DFT results

MoWSSe3 in P3m1, no. 156, 1 + 1 superlattice
functional: RPBE
electron band mass: 0.55 m_e

Sn2SiGe in P2/c, 2 + 2 superlattice
functional: PET-OMAD-S (machine-learned potential)
bulk modulus B0: 50 GPa

BaLaAl2Si2 in P6/mmm, no. 191, 2 + 2 superlattice
functional: PBEsol
calculated bandgap energy: 0.0 eV

CuRh in R-3m, no. 166, 2 + 2 superlattice
functional: PBEsol
density ρ: 10.94 g/cm3
average distance from each atom to its closest neighbor: 2.557 Å
cell length a: 2.634 Å
lattice parameter c: 25.22 Å
average distance d_avg from Rh to the 12 nearest atoms: 2.633 Å
average distance d_avg from Cu to the 12 nearest atoms: 2.596 Å

SiGeS4 in Pccm, no. 49, 1 + 1 superlattice
functional: MACE-MPA-0+D3(BJ) (machine-learned potential)
average volume per atom: 25 A^3/atom

indium monosulfide, atomically thin sheet, two layers, turned 180°, S over S
functional: r2SCAN+D3(BJ)
IP: 6.5 eV

molybdenum diselenide, atomically thin sheet, two layers, parallel, Se over a hollow
functional: PBE+D3(BJ)
remark: doubtful
electron affinity χ: 3.9 eV

cubic cesium cadmium chloride in Pm-3m, no. 221
functional: r²SCAN
average volume per atom: 29 A^3/atom
measured: volume = 28.12 Å³/atom (diffraction)

Cs2HgPbF6 in P4/mmm, no. 123, 1 + 1 superlattice
functional: LDA (VWN)
calculated bandgap energy: 0.4 eV

InBAl2Sb2AsP in Pm, no. 6, 2 + 2 superlattice
functional: MACE-MPA-0 (machine-learned potential)
bulk modulus B0: 64 GPa

InSe, sheet, two layers, turned 180°, Se over Se
functional: PBE+D3
electron affinity χ: 4.6 eV

InGaTe2, atomically thin sheet, two layers, turned 180°, Te over Ga
functional: PBE+D3(BJ)
calculated Eg (direct): 0.977 eV

Sc2GaN3 in Immm, no. 71
functional: PBE
cell length a: 3.143 Å
lattice parameter b: 4.515 Å
lattice parameter c: 9.324 Å
density ρ: 5.061 g/cm3
average distance from each atom to its closest neighbor: 2.193 Å
average distance d_avg from Ga to the 6 nearest atoms: 2.207 Å

HfTiCN in P3m1, no. 156
functional: SCAN
remark: doubtful: it includes the strain energy of another functional's geometry
E_form: -1.3 eV per atom

Rh2SiGe in P21/c, 2 + 2 superlattice
functional: PBEsol
electronic DOS in a window of about ±0.4 eV centered on the Fermi energy: 0.407 states/eV per atom

SnS2, sheet, two layers, turned 180°, S over Sn
functional: LDA
electron affinity χ: 5.5 eV

TiAu in P-6m2, 1 + 1 superlattice
functional: r²SCAN
total magnetic moment per atom: 0.5 μB per atom

PtCd2Zn in Pmm2
functional: r²SCAN
average volume per atom: 17 A^3/atom

NbS2, sheet, two layers, turned 180°, S over a hollow
functional: PBE
electronic DOS in a window of about ±0.2 eV centered on the Fermi energy: 0.821 states/eV per atom

cadmium chloride, atomically thin sheet, two layers, parallel, Cl over a deeper Cl
functional: PBE+D3(BJ)
electron affinity χ: 4.2 eV

Hf2NbNiSi4 in Pm
functional: PBE
E_form: -0.5 eV per atom

In2AlGaO6 in P-3m1, no. 164, 2 + 2 superlattice
functional: AM05
calculated bandgap energy: 1.7 eV

TaSiC2 in P63mc, no. 186
functional: PET-OMAD-S (machine-learned potential)
elastic tensor component C44: 54.79 GPa
max. Γ phonon freq. (computed cell): 744.3 1/cm

CdHg2Zn3Se3S3 in Cm, no. 8, 2 + 2 superlattice
functional: PBE
E_form: -0.5 eV per atom

tungsten disulfide, atomically thin sheet, two layers, parallel, S over W
functional: PBE+D3(BJ)
remark: doubtful
IP: 5.3 eV

CdHg2Zn3S6 in Cm, no. 8
functional: Stillinger-Weber (force field)
bulk modulus B0: 84 GPa

Ru2Cu in P-3m1, no. 164
functional: revPBE
remark: doubtful: it includes the strain energy of another functional's geometry
E_form: 0.2 eV per atom

ZnO in P4/nmm
functional: PBE+D3(BJ)
density ρ: 5.036 g/cm3
average distance from each atom to its closest neighbor: 2.015 Å
cell length a: 3.979 Å
lattice parameter c: 3.389 Å
average distance d_avg from Zn to the 4 nearest atoms: 2.015 Å
measured: ZnO (zincite, P63mc): density = 5.6 g/cm³

W6ReMo in P2/m, 2 + 2 superlattice
functional: r²SCAN
average volume per atom: 16 A^3/atom

CoCu in P-3m1
functional: PBE
cell length a: 2.518 Å
lattice parameter c: 8.327 Å
density ρ: 8.897 g/cm3
average distance from each atom to its closest neighbor: 2.467 Å
average distance d_avg from Co to the 12 nearest atoms: 2.507 Å

boron nitride, atomically thin sheet, two layers, turned 180°, N over a hollow
functional: r2SCAN+rVV10
electron affinity χ: 1.3 eV

SnMgGe2N4 in Cm, no. 8
functional: r²SCAN
harmonic mean of the directional hole effective masses: 0.863 m_e